## Rb₄KH₅ [R3̄m], (0001) biaxial strain, ε = -3%
HSE06 hybrid DFT results
calculated minimum direct energy gap: 3.973 eV

## Ti₂NiAg [P4mm]
PET-OMat-S (machine-learned potential) results
wavenumber of the lowest-lying optical phonon at the Brillouin zone centre (negative if imaginary): 132.2 cm^-1

## hafnium disulfide [R3̄m], at 0.5 GPa
HSE06+D3 results
volumetric strain: -2.199 %

## MgZn₅S₄Se₂ [P3m1], (0001) biaxial strain, ε = -2%
r2SCAN meta-GGA results
strain-induced change in total energy: 7.628 meV/atom
mean biaxial stress (tension positive): -2.975 GPa

## Rb₃LuBr₆ [R3̄]
r2SCAN meta-GGA results
average ε∞: 2.601
directionally averaged long-wavelength refractive index: 1.613
Δn (ne − no): 0.011

## MoRuSi [I4mm]
DFT (PBEsol) results
elastic stiffness coefficient c13: 208.6 GPa
elastic stiffness coefficient c33: 390.3 GPa
elastic stiffness coefficient c44: 143.3 GPa
isotropically averaged Drude plasma energy: 4.821 eV
intraband plasma energy for polarisation parallel to the basal plane: 5.254 eV
ωp ∥ c: 3.811 eV

## LiFeO6Cl [P312]
DFT (PBEsol) results
ΔHf: -0.56 eV per atom

## BeHgCdO₃ [Imm2]
r2SCAN meta-GGA results
wavenumber of the lowest-lying optical phonon at the Brillouin zone centre (negative if imaginary): -56.96 cm^-1

## HfWSi [Fmmm]
r2SCAN meta-GGA results
total EPC strength λ: 0.585
electron mean free path λ (300 K): 3.388 nm

## SrMg₂TeO₆ [R3̄], at 7.5 GPa
GW (G₀W₀@HSE06) results
calculated bandgap energy: 6.77 eV

## chalcopyrite cadmium tin arsenide [I4̄2d], (100) biaxial strain, ε = -1.5%
PET-OMat-S (machine-learned potential) results
remark: without LO-TO splitting
ω_max(Γ): 215 cm^-1

## K2MgBr2I2 [I4/mmm]
r2SCAN meta-GGA results
ΔHf: -1.81 eV per atom

## scandium trialuminide [R3̄m]
DFT-LDA results
mean atomic volume: 16.4 Å^3/atom

## TaNi₂ [Cmmm]
HSEsol results
near-Fermi-level density of states (DOS, window half-width ≈ 0.4 eV): 0.719 states/eV per atom

## copper germanium telluride [Imm2], -2.25% uniaxial deformation along [001]
PET-OMat-S (machine-learned potential) results
mean atomic volume: 27.4 Å^3/atom

## Mg₅SeTe₄ [I4̄m2]
PBEsol+D3(BJ) results
elastic stiffness coefficient c13: 37.34 GPa
elastic stiffness coefficient c33: 47.77 GPa
elastic stiffness coefficient c44: 17.26 GPa
Hill-averaged Poisson ratio: 0.369
longitudinal wave velocity of the polycrystalline aggregate: 3.923 km/s
polycrystalline transverse sound velocity: 1.790 km/s

## TiWNbC3 [P3m1]
HISS results
mean atomic volume: 10.3 Å^3/atom

## magnesium indium selenide [I4̄2m]
TASK results
calculated minimum direct energy gap: 2.364 eV

## Zn₂SeTe [P3m1]
DFT-LDA results
electron effective mass m*: 0.09 m₀

## LaGd₃Y₄Bi₄ [C2/m]
DFT (PBEsol) results
magnetic moment: 1.89 μB/atom

## ZrAs2O6F2 [P-3m1], at 2 GPa
rVV10 results
remark: doubtful: it relaxed to a cell whose proportions differ from the given one's by over 8%; without LO-TO splitting
ω_max(Γ): 954 cm^-1

## Sr₂IrRuFe₂Si₄ [C222]
HSE06 hybrid DFT results
near-Fermi-level density of states (DOS, window half-width ≈ 0.2 eV): 0.323 states/eV per atom
spin polarisation of the electronic states near the Fermi level: 12.91 %
largest local spin magnetic moment μ_spin: 2.471 Bohr magnetons

## tetragonal Nb₄N₃
DFT (PBEsol) results
wavenumber of the lowest-lying optical phonon at the Brillouin zone centre (negative if imaginary): 103.8 cm^-1

## AlClI₂ [P1]
MACE-MPA-0+D3(BJ) (machine-learned potential) results
mean atomic volume: 31.1 Å^3/atom

## L12 Pt₃In, +3.6% uniaxial deformation along [001]
HSE06 hybrid DFT results
remark: without LO-TO splitting
ω_max(Γ): 183 cm^-1

## Cd₃Zn₂STe₄ [Cm], (010) biaxial strain, ε = -1.2%
HISS results
calculated minimum direct energy gap: 2.121 eV
strain-induced change in total energy: 2.423 meV/atom
mean biaxial stress (tension positive): -1.083 GPa

## NiAs-type PtSn, (0001) biaxial strain, ε = +0.75%
SG4 results
mean atomic volume: 20.2 Å^3/atom
experiment: unstrained PtSn (P63/mmc): volume = 19.91 Å³/atom (diffraction)

## MnCr₂Se₄ [P1̄], ε_biax = -3% in the (001) plane, all other strains zero
r2SCAN meta-GGA results
remark: doubtful
magnetic moment: 0.00 μB/atom

## tellurium dioxide [Fdd2], +2% uniaxial deformation along [010]
HSE06 hybrid DFT results
calculated minimum direct energy gap: 5.165 eV
strain-induced change in total energy: 2.225 meV/atom
tension-positive uniaxial stress: 2.299 GPa
experiment: unstrained TeO2 (alpha-TeO2 (paratellurite), P41212): smallest direct gap = 3.79 eV (powder, diffuse reflectance spectroscopy)

## Co₂AlGe [P4/mmm]
r2SCAN meta-GGA results
ΔHf: -0.28 eV per atom

## tetra-auricupride (AuCu), -1.6% uniaxial deformation along [001]
DFT (PBEsol) results
calculated bandgap energy: 0.00 eV

## GaAl₂N₂P [P3m1]
DFT (PBEsol) results
mean atomic volume: 13.6 Å^3/atom